Simulation summary

r²SCAN+rVV10 run on FeAg3Cl6 (space group R3, no. 146) finished: maximum magnetic moment on an individual atom = 3.91 μ_B, magnetization = 0.00 T, energy by which FM order is favored over the best competing order = -19.2 meV per magnetic atom
r²SCAN+U run on Re2V2Sr3O12 (space group P4mm, no. 99) finished: maximum magnetic moment on an individual atom = 1.14 μ_B, magnetization = 0.00 T, magnitude of the spin polarisation P at the Fermi energy = 0.0 %
r2SCAN meta-GGA run on Al12TiMg16 (space group I-43m, no. 217) (remark: the magnetic order is undecided) finished: maximum magnetic moment on an individual atom = 0.80 μ_B, magnetization = 0.02 T, magnitude of the spin polarisation P at the Fermi energy = 10 %, energy by which FM order is favored over the best competing order = 6 meV per magnetic atom
r2SCAN meta-GGA run on Mn4TmGe (space group Cmcm, no. 63) (remark: 4f moments left out; the magnetic order is undecided) finished: maximum magnetic moment on an individual atom = 3.70 μ_B, magnetization = 0.00 T, magnitude of the spin polarisation P at the Fermi energy = 0.0 %
r²SCAN+U+rVV10 run on MnBr2 (space group C2/m) finished: maximum magnetic moment on an individual atom = 4.55 μ_B, magnetization = 0.24 T, energy by which FM order is favored over the best competing order = -20 meV per magnetic atom; vs experiment: MnBr2 (trigonal, P-3m1): ordered moment = 5 μB (for Mn, 1.35 K)
r²SCAN+U run on CrTi2O5 (space group C2/m) finished: maximum magnetic moment on an individual atom = 2.43 μ_B, magnetization = 0.51 T, magnitude of the spin polarisation P at the Fermi energy = 100 %, energy by which FM order is favored over the best competing order = 9 meV per magnetic atom
r²SCAN+rVV10 run on inverse trirutile WCr2O6 finished: maximum magnetic moment on an individual atom = 2.35 μ_B, magnetization = 0.00 T, energy by which FM order is favored over the best competing order = -24 meV per magnetic atom; vs experiment: ordered moment = 2.1 μB (tetragonal, for Cr, neutron diffraction)
r2SCAN meta-GGA run on Fe3MnB (space group Pbcm, no. 57) finished: maximum magnetic moment on an individual atom = 3.04 μ_B, magnetization = 2.31 T, magnitude of the spin polarisation P at the Fermi energy = 24 %, energy by which FM order is favored over the best competing order = 89 meV per magnetic atom
DFT (PBE) run on MoGdN2S (space group Cmcm, no. 63) finished: maximum magnetic moment on an individual atom = 6.83 μ_B, magnetization = 0.00 T, magnitude of the spin polarisation P at the Fermi energy = 0.0 %, energy by which FM order is favored over the best competing order = -4 meV per magnetic atom
r²SCAN+U run on AlCoLiO4 (space group C2/c, no. 15) finished: maximum magnetic moment on an individual atom = 1.01 μ_B, magnetization = 0.00 T, energy by which FM order is favored over the best competing order = -5 meV per magnetic atom
r²SCAN+U+rVV10 run on FeAgCl6 (space group P2_1/m, no. 11) finished: maximum magnetic moment on an individual atom = 3.89 μ_B, magnetization = 0.00 T, energy by which FM order is favored over the best competing order = -17 meV per magnetic atom
r²SCAN+U run on TaTiCa2O6 (space group P2_1/m, no. 11) finished: maximum magnetic moment on an individual atom = 0.66 μ_B, magnetization = 0.00 T, energy by which FM order is favored over the best competing order = -6 meV per magnetic atom
r2SCAN meta-GGA run on Co4MgP2 (space group P4_2/mnm, no. 136) finished: maximum magnetic moment on an individual atom = 0.80 μ_B, magnetization = 0.00 T, magnitude of the spin polarisation P at the Fermi energy = 0.0 %, energy by which FM order is favored over the best competing order = -21.1 meV per magnetic atom
DFT (PBE) run on Sc2FeRh5B2 (space group P4/mbm) finished: maximum magnetic moment on an individual atom = 3.19 μ_B, magnetization = 0.37 T, magnitude of the spin polarisation P at the Fermi energy = 9 %, energy by which FM order is favored over the best competing order = 24 meV per magnetic atom; vs experiment: saturation moment per atom = 0.33 μB (ordered Ti3Co5B2 type, maximum measured value)
r2SCAN meta-GGA run on Ni4MnSb (space group F-43m, no. 216) finished: maximum magnetic moment on an individual atom = 3.98 μ_B, magnetization = 0.78 T, magnitude of the spin polarisation P at the Fermi energy = 37 %, energy by which FM order is favored over the best competing order = 92 meV per magnetic atom
DFT (PBE) run on PtNiO3 (space group R-3, no. 148) finished: maximum magnetic moment on an individual atom = 1.43 μ_B, magnetization = 0.00 T, energy by which FM order is favored over the best competing order = -26 meV per magnetic atom
r²SCAN+U run on FeMn2AsO8 (space group Immm, no. 71) finished: maximum magnetic moment on an individual atom = 3.93 μ_B, magnetization = 0.00 T, energy by which FM order is favored over the best competing order = -19 meV per magnetic atom
r²SCAN+rVV10 run on WSe6ICl6 (space group P-1, no. 2) (remark: the magnetic order is undecided) finished: maximum magnetic moment on an individual atom = 0.56 μ_B, magnetization = 0.00 T, energy by which FM order is favored over the best competing order = -1 meV per magnetic atom
r2SCAN meta-GGA run on CoFeVGe (space group F-43m, no. 216) finished: maximum magnetic moment on an individual atom = 1.21 μ_B, magnetization = 0.50 T, magnitude of the spin polarisation P at the Fermi energy = 90 %, energy by which FM order is favored over the best competing order = 15 meV per magnetic atom; vs experiment: CoFeVGe (alloy, Im-3m): saturation moment per atom = 0.4481 μB (100 K, magnetization isotherm to 3 T)
r²SCAN+U run on NbFeCa2O6 (space group P2_1/c, no. 14) finished: maximum magnetic moment on an individual atom = 3.92 μ_B, magnetization = 0.00 T, energy by which FM order is favored over the best competing order = -190 meV per magnetic atom
DFT (PBE) run on Cr2BaF7 (space group Imma, no. 74) finished: maximum magnetic moment on an individual atom = 2.91 μ_B, magnetization = 0.49 T, magnitude of the spin polarisation P at the Fermi energy = 100 %, energy by which FM order is favored over the best competing order = 21 meV per magnetic atom
r2SCAN meta-GGA run on Rh4Fe (space group I4/m, no. 87) finished: maximum magnetic moment on an individual atom = 3.34 μ_B, magnetization = 0.00 T, magnitude of the spin polarisation P at the Fermi energy = 0.0 %, energy by which FM order is favored over the best competing order = -44 meV per magnetic atom
r2SCAN meta-GGA run on Ir5NiP (space group P4/mmm, no. 123) finished: maximum magnetic moment on an individual atom = 1.10 μ_B, magnetization = 0.00 T, magnitude of the spin polarisation P at the Fermi energy = 0.0 %, energy by which FM order is favored over the best competing order = -19.6 meV per magnetic atom
r²SCAN+U+rVV10 run on FeO (space group Immm, no. 71) (remark: the magnetic order is undecided) finished: maximum magnetic moment on an individual atom = 3.45 μ_B, magnetization = 0.00 T; vs experiment: FeO (Fm-3m): ordered moment = 4.03 μB (for Fe, for the composition Fe₀.₉₉O, at 8 K, by neutron diffraction, on a powder)